Simulation summary

- Au8CuSn2 (space group Immm), neutral Au vacancy (10-fold site), 33-atom cell, from the pure elements: DFT (r2SCAN) E$_{form}$ 0.6 eV
- La2ScPd4Sb3 (space group C222), K substituting for La, 1 in 6: PET-MAD-S 1.6 (machine-learned potential) substitution energy E$_{sub}$ 2.1 eV
- InZn$_3$CuS$_5$ (space group P1), silicon substituting for indium (SiIn) (site 1 of 2), 1 in 4: hybrid DFT (HSE06) unit-cell parameter a 6.311 Å, length of lattice vector b 6.734 Å, length of lattice vector c 10.15 Å, average bond length at the dopant site (4 nearest neighbors) 2.324 Å, volumetric strain based on volume per atom -1.021 %
- Ti$_3$Te$_5$ (space group P$\bar{1}$), phosphorus substituting for tellurium (PTe) (site 4 of 5), 1 in 20: HSE03 D(E) averaged from about 0.4 eV below to about 0.4 eV above E$_F$ 0.472 states/eV per atom
- rhombohedral BiBaO$_3$: r²SCAN+rVV10 cell volume per atom 16 Å^3/atom [measured: volume = 16.52 Å³/atom (diffraction)]
- ZrLi$_2$O$_3$ (1 0 0) surface (space group Cmmm), 4.2 Å film: hybrid DFT (HSE06) calculated bandgap energy 5.6 eV [measured: bulk ZrLi2O3 (C2/c): smallest direct gap = 5.5 eV (powder, UV-vis diffuse reflectance)]
- HfPt8 (space group I4/mmm), neutral Pt vacancy (next to 1 Hf and 11 Pt), 27-atom cell, Pt-rich: DFT (r2SCAN) E$_{form}$ 1.4 eV
- Li$_3$As (space group P6$_3$/mmc), neutral lithium self-interstitial (Li$_{\mathrm{i}}$), 24-atom cell: hybrid DFT (HSE06) calculated energy gap between occupied and unoccupied states 0.000 eV
- cubic antiperovskite Na$_3$TeH, arsenic substituting for tellurium (AsTe), 1 in 8: DFT (r2SCAN) unit-cell parameter a 4.705 Å, average bond length at the dopant site (12 nearest neighbors) 3.291 Å, volumetric strain based on volume per atom -1.089 %
- Hg$_3$BeTe$_4$ (space group I$\bar{4}$2m): DFT-PBEsol E$_f$ -0.2 eV per atom
- gamma-CuI (space group F-43m), (110) surface, 12.6 Å film: DFT (r2SCAN) surface energy per unit area 0.1 J/m2
- KSn2Se4 (space group Cm): hybrid DFT (HSE06) unit-cell parameter a 6.592 Å, length of lattice vector b 19.21 Å, length of lattice vector c 7.569 Å, mass per unit volume 4.123 g/cm^3, mean NN distance 2.638 Å, angle between the a and c axes of the conventional cell 95.18 deg [measured: a = 6.436, b = 18.934, c = 7.417 Å (crystal structure refinement, on the paper's own axes); KSn2Se4 (monoclinic): density = 4.38 g/cm³ (single crystal, calculated from X-ray cell)]
- VPrO$_3$ (space group Pm$\bar{3}$m): MS-PBEl D(E) averaged from about 0.4 eV below to about 0.4 eV above E$_F$ 0.845 states/eV per atom, degree of spin polarisation around E$_F$ 99.57 %, largest local magnetic moment (spin contribution) 2.143 μB [measured: VPrO3 (P21/c): ordered moment = 1.62 μB (single crystal, for Pr, 10 K, single-crystal neutron diffraction)]
- kotulskite (PdTe), magnesium substituting for palladium (MgPd), 1 in 16: DFT-PBEsol substitution energy E$_{sub}$ -0.5 eV
- WCo (space group R-3m), (11-20) surface, 5.4 Å film: DFT-PBEsol WF 4.3 eV
- 2Ha-TaSe$_2$, copper substituting for tantalum (CuTa), 1 in 8: DFT (r2SCAN) (remark: doubtful: it includes the strain energy of another functional's geometry) substitution energy E$_{sub}$ 3.0 eV